DFT results

| Formula | Space group | Case | Functional | Remark | Result | experimental value |
|---|---|---|---|---|---|---|
| rutile F2Fe | - | - | r2SCAN+D4 | - | isotropic modulus of rigidity 34.9 GPa; E_iso 94.9 GPa; effective isotropic Poisson ratio 0.361; elastic modulus C11 128 GPa; elastic modulus C12 102 GPa; elastic modulus C13 97.2 GPa | C11 = 126.5 GPa (1.5 K), C12 = 92.75 GPa (298 K), C13 = 88.81 GPa (298 K) |
| spinel LiO4Ti2 | Fd-3m, No. 227 | - | optB88-vdW | without LO-TO splitting | highest optical phonon frequency at Γ 623 cm-1 | LiO4Ti2 (Fd-3m): highest zone-centre phonon = 625.4 cm⁻¹ (film, 294 K, polarised Raman scattering) |
| orthorhombic F3Y | - | - | BEEF-vdW | - | V/N 13.3 Å3/atom | volume = 11.95 Å³/atom (diffraction) |
| cochromite (CoCr2O4) | - | structure relaxed with r2SCAN+D3 | DFT-HSE06 | on the structure from r²SCAN+D3 | ε_∞ 4.74 | - |
| BIn2O12P3 | P63/m, No. 176 | - | DFT-HSE06 | - | V/N 12.8 Å3/atom | volume = 12.42 Å³/atom (293 K, diffraction) |
| Br9Cs3Sb2 | P-3m1, No. 164 | - | HSE06, corrected for spin-orbit coupling | - | calculated band gap E_g 2.36 eV | optical gap = 2.52 eV (powder, absorption edge) |
| Ba3V2O8 | R-3m | - | revPBE | - | V/N 16.9 Å3/atom | volume = 15.79 Å³/atom (diffraction) |
| Magnéli phase O9V5 | - | - | RPBE | - | unit cell dimension a 5.559 Å; lattice constant b 7.117 Å; unit-cell parameter c 8.481 Å; unit-cell parameter α 69.31 deg; beta 75.27 deg; interaxial angle gamma 70.62 deg | a = 5.467, b = 7.007 Å (X-ray diffraction, on the paper's own axes) |
| α-Na2B4O7 | P-1 | - | r2SCAN+rVV10 | - | ΔE_f -2.55 eV/atom | formation enthalpy = -777.7 kcal/mol (298 K, crystalline) |
| Li2O6TeW | P21/c, No. 14 | geometry: r2SCAN | r2SCAN with spin-orbit coupling | - | calculated band gap E_g 3.90 eV | - |
| PRe2 | Pnma, No. 62 | - | DFT-r2SCAN | - | ΔE_f -0.30 eV/atom | - |
| B6BrK3O10 | R3m, No. 160 | - | rVV10 | - | unit cell dimension a 10.178 Å; unit-cell parameter c 8.833 Å | a = 10.115, c = 8.859 Å (single crystal) |